Formula; Symmetry; System; lab value; Theory; Calculated band gap [eV]
LaMoN3; Pmc21; +1.6% uniaxial strain along [010], other dimensions held; -; DD-RSH-CAM+SOC; 1.67
ScRu₂Si₂; I4/mmm, no. 139; -; -; r2SCAN+rVV10; 0.00
Ag₂AlGaSe₂Te₂; C2, no. 5; -; -; DFT-HSE06; 1.68
Sr₂PtAl; R3m, no. 160; -; -; HISS; 0.00
RbZn2BO3Cl2; R32; -; optical gap 6.26 eV (UV absorption); GW (G0W0 from r2SCAN); 6.50
ZrTiSi₂; Pmc2₁, no. 26; -; -; MGGAC; 0.00
MgZn₃O₄; I4/mmm, no. 139; -; MgZn3O4 (alloy, P63mc): band gap 3.83 eV (film, optical absorption); DFT-HSE06; 3.08
PdAl2; Fm-3m; +2.4% biaxial strain in the (001) plane; -; DFT-HSE06; 0.00
InB₃N₄; Cm, no. 8; -0.5% biaxial strain in the (001) plane; -; DFT-HSE06; 1.80
TaIrGe; F4̄3m, no. 216; on the lattice of TaIrSi; unstrained TaIrGe (cubic half-Heusler (LiAlSi-type), F-43m): band gap 1.64 eV (ceramic, 300 K, UV-vis diffuse reflectance); GW (G0W0 from PBEsol); 1.25
Al₂C; P3̄m1, no. 164; on the lattice of Al2B; -; optB86b-vdW; 0.00
Sn₅S₂Se₂Te; R3m, no. 160; on the lattice of Pb5S2Se2Te; -; DFT-HSE06; 0.33